We ran hybrid DFT (HSE06) on Dy3TaO7 (C2221) (remark: 4f levels left out) and found that its theoretical band gap is 5.11 eV.
When CdZn<sub>2</sub>Se<sub>3</sub> (Cc) is calculated with hybrid DFT (HSE06), the theoretical band gap is 2.07 eV.
We ran GW (G₀W₀@r2SCAN) on ordered InAs<sub>0.75</sub>P<sub>0.25</sub> (P-43m) and found that its theoretical band gap is 0.59 eV.
When Rb<sub>2</sub>AcUS<sub>4</sub> (P2/m) is calculated with hybrid DFT (HSE06), the theoretical band gap is 1.00 eV.
We ran r2SCAN+rVV10 on TiW2Te2Se4 (P3m1) and found that its theoretical band gap is 0.00 eV.
We ran GW (G₀W₀@HSE06) on ordered Sn<sub>0.125</sub>Ge<sub>0.875</sub> (P-43m) and found that its theoretical band gap is 0.20 eV. As measured, Sn0.125Ge0.875 (alloy, Fd-3m) has a band gap of 0.46 eV (film, 295 K, photoluminescence peak).
We ran hybrid DFT (HSE06) on Ba6SbS4 (Cmcm) and found that its theoretical band gap is 0.00 eV.
When Na<sub>3</sub>LiMn<sub>2</sub>O<sub>6</sub> (C2/m) is calculated with hybrid DFT (HSE06), the theoretical band gap is 3.70 eV.
We ran DFT (r2SCAN) on Pd<sub>8</sub>AgTe<sub>2</sub> (C2/m) and found that its theoretical band gap is 0.00 eV.
We ran hybrid DFT (HSE06) on Mn<sub>17</sub>S<sub>18</sub> (R-3m) and found that its theoretical band gap is 0.00 eV.
We ran hybrid DFT (HSE06) on CsK<sub>2</sub>ReO<sub>4</sub> (I-4) and found that its theoretical band gap is 3.36 eV.
We ran DFT (r2SCAN) on Sc<sub>4</sub>RuCu<sub>2</sub>Zn (R-3m) and found that its theoretical band gap is 0.00 eV.
We ran hybrid DFT (HSE06) on Li<sub>2</sub>CdSnBr<sub>6</sub> (R3) and found that its theoretical band gap is 3.35 eV.
We ran hybrid DFT (HSE06) on BeHI (Cmc21) and found that its theoretical band gap is 4.83 eV.
When Na<sub>2</sub>PdF<sub>6</sub> (P321) is calculated with hybrid DFT (HSE06), the theoretical band gap is 4.61 eV.
We ran hybrid DFT (HSE06) on LaNpBr<sub>6</sub> (P-6) and found that its theoretical band gap is 3.77 eV.
We ran hybrid DFT (HSE06) on Ti3WN4 (Pm-3m) and found that its theoretical band gap is 0.00 eV.
We ran hybrid DFT (HSE06) on C<sub>18</sub>H<sub>22</sub>N<sub>2</sub>O<sub>10</sub> (P-1) and found that its theoretical band gap is 3.19 eV.
We ran DFT (r2SCAN) on Ca4Al6CrO16 (I-4) and found that its theoretical band gap is 3.00 eV.
When Sr<sub>2</sub>ZnSbAs (Cmc2<sub>1</sub>) is calculated with hybrid DFT (HSE06), the theoretical band gap is 0.70 eV.
When Li<sub>2</sub>HgZnF<sub>6</sub> (R3) is calculated with hybrid DFT (HSE06), the theoretical band gap is 4.61 eV.
We ran hybrid DFT (HSE06) on Cs<sub>4</sub>AcO<sub>4</sub> (C2/m) and found that its theoretical band gap is 0.97 eV.
We ran hybrid DFT (HSE06) on HgSn<sub>2</sub>Br<sub>6</sub> (C2/m) and found that its theoretical band gap is 2.64 eV.
We ran hybrid DFT (HSE06) on C<sub>21</sub>H<sub>15</sub>BrO (Cc) and found that its theoretical band gap is 2.90 eV.